Benchmark for Heusler VRu2Ga

Lattice constant a. Calculations give 5.973 Å with r²SCAN. Measurements give 5.989 Å and 5.994 Å (powder X-ray diffraction).